Simulation summary

Calculations on CoAgAl5 in Cm, No. 8 with MACE-MPA-0 (machine-learned potential) yield a bulk modulus B of 90 GPa. Calculations on ordered Ta0.5Nb0.5N in P3m1, No. 156 with vdW-DF-C09 yield a DOS within ~0.2 eV of EF of 0.247 states/eV per atom and a ⟨vF⟩ of 3.220 10⁵ m/s. With PBE+D3(BJ), we obtain for petedunnite (CaZnSi2O6) an atomic volume of 11.1 Å^3/atom. Experiment gives CaZnSi2O6 (C2/c) a volume of 11.18 Å³/atom (diffraction). With PBEsol, we obtain for NaAgCl2 in P-3m1, No. 164 a cell length a of 3.934 angstrom, a length of lattice vector c of 18.80 angstrom, a density ρ of 3.990 g/cm³, an average nearest-neighbour interatomic distance of 2.754 angstrom, a shortest Cl nearest-neighbour distance of 2.727 angstrom and a distance from Cl to its farthest first-shell neighbor of 2.793 angstrom. With PBE+D3(BJ), we obtain for NiNbS4 in P-6m2, No. 187 an atomic volume of 17.6 Å^3/atom. With PBEsol, we obtain for FeIrMn2 in Fm-3m (-1% uniaxial strain along [001]) a DOS within ~0.2 eV of EF of 0.952 states/eV per atom, a ⟨vF⟩ of 2.940 10⁵ m/s, a spin polarization ratio near the Fermi energy of 80.35 % and a maximum site-projected spin moment of 2.688 μ_B. With MACE-MPA-0 (machine-learned potential), we obtain for LaYAl2O6 in I-42m, No. 121 (remark: without LO-TO splitting) a highest Γ-point phonon frequency of 738 1/cm. With PBE, we obtain for alpha-Nb2C in Pnma, No. 62 (+0.8% [010] uniaxial strain) a DOS within ~0.4 eV of EF of 0.459 states/eV per atom. With r2SCAN+rVV10, we obtain for CoCuSnBi in P3m1 (on the lattice of AuCuSnBi) a theoretical E_gap of 0.00 eV. With SCAN, we obtain for SbAlNAs in P3m1, No. 156 (remark: doubtful) a DOS within ~0.2 eV of EF of 0.118 states/eV per atom. Calculations on ordered AlTe0.25Se0.25S0.5 in P3m1, No. 156 (uniaxially strained by +3% along [11-20], zero transverse strain) with PBE+D3(BJ) yield a theoretical minimum vertical band gap of 0.918 eV. Calculations on Sr3NbTi2O9 in P4/mmm (-3% biaxial strain in the (001) plane) with PBE yield an atomic volume of 12.2 Å^3/atom. Calculations on Mg3Sb2As2P2 in Cmm2, No. 35 with revTPSS yield a DOS within ~0.2 eV of EF of 0.250 states/eV per atom. Calculations on Ti2CrNiO6 in R3, No. 146 with PBE+U yield a total magnetic moment per atom of 0.20 Bohr magnetons per atom. With r2SCAN, we obtain for C40 WSi2 an atomic volume of 13.4 Å^3/atom. Experiment gives WSi2 (I4/mmm) a volume of 13.48 Å³/atom (diffraction). With GLLB-SC, we obtain for Ga3Al3AsP5 in P1 (at 1 GPa) an electron effective mass m* of 0.36 m_e.